Computed values

1. Bi2GeSb2Te7 in P-3m1, No. 164: rev-vdW-DF2 a 4.346 Å, c 23.84 Å
2. SSnTe, 2D form: DFT (PBEsol) a 3.813 Å, nearest-neighbor distance averaged over all atoms 2.713 Å, thickness between the outermost atoms 3.310 Å, average distance between Te and its 3 nearest neighbours 2.904 Å
3. Mo4S3Te5 in Pm: PBE+D3(BJ) a 6.036 Å, lattice parameter b 3.319 Å, c 13.39 Å, mass per unit volume 6.954 g/cm^3, nearest-neighbor distance averaged over all atoms 2.559 Å, angle between the a and c axes of the conventional cell 95.76 degrees
4. CSSiZn in R3m, No. 160, P-on-C substitution (P_C), sublattice concentration 1/7: DFT (PBE) a 3.559 Å, c 18.84 Å, average nearest-neighbor distance at the doped site 2.146 Å, ΔV_atom/V_atom 3.678 %
5. In3P2Sb in P3m1, No. 156: DFT (PBEsol) a 4.303 Å, c 10.59 Å
6. Cu in Fm-3m: DFT (PBE) a 3.634 Å; vs observed: a = 3.61 Å (fcc, 298 K)
7. face-centered cubic Au: DFT (PBEsol) a 4.082 Å, mass per unit volume 19.24 g/cm^3, nearest-neighbor distance averaged over all atoms 2.886 Å, minimum interatomic distance 2.886 Å; vs observed: a = 4.08 Å (fcc), density 19.32 g/cm³ (fcc, 273 K)
8. CrN2Ti in P4/mmm, No. 123: DFT (PBEsol) a 2.940 Å, c 4.132 Å, mass per unit volume 5.944 g/cm^3, nearest-neighbor distance averaged over all atoms 2.066 Å, minimum interatomic distance 2.066 Å
9. zinc-blende GaSb in F-43m: DFT (PBEsol) a 6.111 Å, mass per unit volume 5.573 g/cm^3, nearest-neighbor distance averaged over all atoms 2.646 Å, minimum interatomic distance 2.646 Å; vs observed: a = 6.12 Å (zincblende, 293 K), density 5.6137 g/cm³ (single crystal, 298 K)
10. wurtzite MgTe in P63mc: DFT (PBEsol) a 4.559 Å, c 7.408 Å, mass per unit volume 3.784 g/cm^3, nearest-neighbor distance averaged over all atoms 2.786 Å, minimum interatomic distance 2.786 Å; vs observed: a = 4.54, c = 7.395 Å, density 3.85 g/cm³ (wurtzite)
11. demicheleite-(Br) (BiBrS) in Pnma, No. 62: PBE+D3(BJ) a 8.154 Å, lattice parameter b 4.054 Å, c 9.731 Å; vs observed: a = 8.02, b = 4.01, c = 9.7 Å (diffraction, on the paper's own axes)
12. CdS in P63mc, No. 186, Se-on-S substitution (Se_S) (site 2 of 4), sublattice concentration 1/24: DFT (PBE) a 4.200 Å, c 27.41 Å, average distance from the impurity site to the 4 nearest atoms 2.658 Å, ΔV_atom/V_atom 0.557 %
13. Si3CGe2 in I-4m2: DFT-LDA a 3.590 Å, c 15.52 Å
14. MgLa2TiO6 in R-3: DFT (PBEsol) a 5.573 Å, c 13.36 Å, mass per unit volume 6.181 g/cm^3, nearest-neighbor distance averaged over all atoms 2.046 Å, minimum interatomic distance 1.949 Å
15. willemite-II N4Si3 in I-43d, No. 220: DFT (PBE) a 6.490 Å
16. NiSi2Ti in P4/mmm, No. 123, Fe-on-Ni substitution (Fe_Ni), sublattice concentration 1/8: DFT (PBE) a 3.804 Å, c 3.549 Å, average distance from the impurity site to the 12 nearest atoms 2.607 Å, ΔV_atom/V_atom -0.033 %
17. AlBN2 in P3m1, No. 156: DFT (PBEsol) a 2.851 Å, c 4.669 Å, mass per unit volume 3.326 g/cm^3, nearest-neighbor distance averaged over all atoms 1.641 Å, average distance between B and its 4 nearest neighbours 1.676 Å
18. MoNbS4 in P-6m2, No. 187, Fe-on-Mo substitution (Fe_Mo), sublattice concentration 1/4: PBE+D3(BJ) a 3.222 Å, c 11.81 Å, average distance from the impurity site to the 6 nearest atoms 2.318 Å, ΔV_atom/V_atom -1.169 %
19. ordered InTe0.25Se0.5S0.25 in P3m1, No. 156, Br-on-S substitution (Br_S), sublattice concentration 1/4: PBE+D3(BJ) a 4.105 Å, c 16.82 Å, average distance from the impurity site to the 3 nearest atoms 2.855 Å, ΔV_atom/V_atom 1.350 %
20. LiCuBr2 in P-4m2: PBE+D3(BJ) a 4.127 Å, c 5.140 Å, mass per unit volume 4.368 g/cm^3, nearest-neighbor distance averaged over all atoms 2.483 Å, mean interlayer d-spacing 5.140 Å
21. Ni2GaBi in Pmn21: DFT (PBE) a 4.044 Å, lattice parameter b 6.227 Å, c 5.178 Å, mass per unit volume 10.09 g/cm^3, nearest-neighbor distance averaged over all atoms 2.536 Å, minimum interatomic distance 2.455 Å
22. ordered Ta0.5Nb0.5As0.5P0.5 in Imm2, No. 44: r2SCAN meta-GGA a 3.365 Å, lattice parameter b 3.415 Å, c 11.58 Å
23. Al8Cu3Pt in C222, No. 21: DFT (PBEsol) a 4.908 Å, lattice parameter b 8.483 Å, c 8.592 Å
24. CeGe2Ni2 in I4/mmm, No. 139, Ga-on-Ge substitution (Ga_Ge), Ga doping level: 25%: DFT (PBEsol) a 4.096 Å, c 9.641 Å, average distance from the impurity site to the 5 nearest atoms 2.405 Å, ΔV_atom/V_atom 0.597 %